Simulation summary

* Pb2TiSnO6 (Fm-3m), -2% uniaxial strain along [110]: MACE-MPA-0 (machine-learned potential) strain energy 1.581 meV/atom, stress along the uniaxial loading direction (positive for tension) -2.983 GPa
* RbIF2 (R-3m): PBE0 computed minimum direct band gap 4.907 eV
* GaAlBN3 (P3m1): HSEsol computed minimum direct band gap 4.737 eV
* In5P2As2Sb (Imm2), +3% biaxial strain in the (001) plane, other dimensions held: PBE mean nearest-neighbor separation 2.686 angstrom, minimum first-shell distance around P 2.630 angstrom, d_max from P to its first coordination shell 2.686 angstrom
* Pb6Se5Te (P3m1): SevenNet-0 (machine-learned potential) E_form -0.48 eV atom⁻¹
* cadmium iron oxide (CdFe2O4) (I4_1/amd), +4.5% shear strain between [110] and [001]: r2SCAN net magnetic moment μ 0.00 μB/atom
* bcc Fe (Im-3m), +1% biaxial strain in the (001) plane: LDA DOS within ~0.2 eV of E_F 1.041 states/eV per atom, ⟨v_F⟩ 4.157 10⁵ m/s, spin polarisation in the vicinity of the Fermi level 31.32 %, highest spin magnetic moment among all atomic sites 1.935 μ_B, strain energy 2.070 meV/atom, direction-averaged in-plane stress σ_ip (positive for tension) 3.416 GPa [expt.: unstrained Fe (Im-3m): ordered moment 2.18 μB (for Fe, net of 3d and 4s parts, neutron diffraction)]
* rhombohedral elemental antimony, +0.5% uniaxial strain along [11-20]: PET-MAD-S 1.6 (machine-learned potential) lowest optical phonon frequency at Γ (imaginary shown as negative) 118.8 cm^-1
* K2NiF4-type Ba2ZrS4: PBE E_form -1.91 eV atom⁻¹
* Sn5O6 (P2_1/c), +3.6% uniaxial strain along [001]: vdW-DF-cx (remark: doubtful) direction-averaged hole mass m_h (harmonic mean) 0.757 m₀
* Sn4Ge2Se3Te3 (P2/m), at 4 GPa: r2SCAN a 7.261 angstrom, cell parameter along the b axis 4.189 angstrom, c-axis lattice parameter 10.33 angstrom, density 6.555 g cm⁻³, mean nearest-neighbor separation 2.943 angstrom
* GeSi7 (Pmm2), +1.5% shear strain between [100] and [010]: GFN1-xTB (tight binding) (remark: doubtful: the gap is so narrow that the bands may be inverted) CBM effective mass 0.35 m₀
* CdZnSSe (P3m1), -2.25% biaxial strain in the (0001) plane, other dimensions held: Stillinger-Weber (force field) lowest optical phonon frequency at Γ (imaginary shown as negative) 94.74 cm^-1
* α-quartz silicon dioxide (P3_221), -3% biaxial strain in the (0001) plane, other dimensions held: BKS (force field) (remark: without LO-TO splitting) highest optical phonon frequency at Γ 1230 cm^-1 [expt.: unstrained SiO2 (P3221): highest zone-centre phonon 1157 cm⁻¹ (1.5 K, infrared reflectivity fit)]
* CaBaSn2O6 (P4/mmm): PBE CBM effective mass 0.17 m₀
* Pb3Zn3TeS2Se3 (P31m): PBE E_form -0.47 eV atom⁻¹
* LaYGa2O6 (R32), at 15 GPa: MS2 computed minimum direct band gap 4.582 eV
* Fe2OSe (Cmmm), -1% biaxial strain in the (001) plane: PBEsol a 5.369 angstrom, cell parameter along the b axis 5.385 angstrom, c-axis lattice parameter 3.636 angstrom, density 6.529 g cm⁻³, mean nearest-neighbor separation 2.083 angstrom, minimum first-shell distance around Fe 1.901 angstrom
* cubic strontium titanium oxide, +3% uniaxial strain along [001]: PBE density 4.893 g cm⁻³, mean nearest-neighbor separation 2.135 angstrom, minimum first-shell distance around Ti 1.958 angstrom, d_max from Ti to its first coordination shell 2.030 angstrom, average lateral strain -0.675 % [expt.: unstrained SrTiO3 (Pm-3m): density 5.117 g/cm³ (single crystal)]
* NiFe (C2/c): MACE-MPA-0 (machine-learned potential) E_form -0.01 eV atom⁻¹
* tantalum monocarbide (TaC) (P-6m2), on the lattice of MoC: PBEsol elastic constant C13 250.8 GPa, elastic constant C33 1048 GPa, elastic constant C44 134.7 GPa, Hill-averaged Poisson ratio 0.315, longitudinal wave velocity of the polycrystalline aggregate 6.780 km/s, polycrystalline transverse sound velocity 3.524 km/s [expt.: unstrained TaC (Fm-3m): Poisson's ratio 0.24 (298 K)]
* HfPtS2Se2 (P3m1), -1% uniaxial strain along [1-100]: PBE+D3(BJ) mean atomic volume 21.6 Å3/atom
* Hf3Zr5N8 (P-6m2), P-6m2 order with 12% unlike pairs: r2SCAN mean atomic volume 11.9 Å3/atom
* NaYIr5Ag5 (Cmm2): PBEsol a 5.316 angstrom, cell parameter along the b axis 9.350 angstrom, c-axis lattice parameter 8.837 angstrom, density 12.19 g cm⁻³, mean nearest-neighbor separation 2.641 angstrom, minimum first-shell distance around Na 2.792 angstrom